Debye temperature, by material and method

2H beta-GaSe: calculated: r2SCAN+rVV10 226 K | lab: 190 K (hexagonal, 0 K)
cubic UN: calculated: DFT (LDA) 293.1 K; MACE-MPA-0 (machine-learned potential) 305 K; DFT (PBEsol) 301.2 K | lab: 373 K (polycrystal, from elastic constants, ultrasonic sound speeds)
La5AgPb3 (P63/mcm): calculated: DFT (r2SCAN) 180.1 K; DFT (PBEsol) 175.3 K; SevenNet-0 (machine-learned potential) 111.7 K | lab: 142 K (from the low-temperature heat capacity, on a single crystal); 158.3 K (single crystal, calorimetric, T^3 term of the specific heat)
Ni2ZrAl (Fm-3m): calculated: PET-OMAD-S (machine-learned potential) 320.5 K; DFT (r2SCAN) 317 K | lab: 276 K (Heusler)
rock-salt LaSe (Fm-3m): calculated: DFT (LDA) 247.8 K; DFT (PBE) 244.9 K; DFT (PBEsol) 252.8 K; DFT (r2SCAN) 252.6 K; r2SCAN+rVV10 252 K | lab: 231 K (NaCl type, calorimetric, from specific heat at helium temperatures)
RhGe4 (P3121): calculated: DFT (r2SCAN) 345 K; DFT (PBEsol) 327.6 K; PET-OMat-S (machine-learned potential) 316.3 K | lab: 340 K (polycrystal, calorimetric, low-temperature specific heat)
C14 ScOs2: calculated: PET-OMAD-S (machine-learned potential) 284.4 K; DFT (PBEsol) 288.6 K; DFT (r2SCAN) 285 K | lab: 319 K (hexagonal Laves C14, MgZn2-type, calorimetric, low-temperature heat capacity)
La3Al (Pm-3m): calculated: DFT (PBEsol) 204.7 K; PET-OMat-S (machine-learned potential) 184.9 K; MACE-MPA-0 (machine-learned potential) 210.5 K; DFT (r2SCAN) 195.6 K; DFT (LDA) 203 K | lab: 160 K (single crystal, calorimetric, T^3 term of the low-temperature heat capacity in 5 T)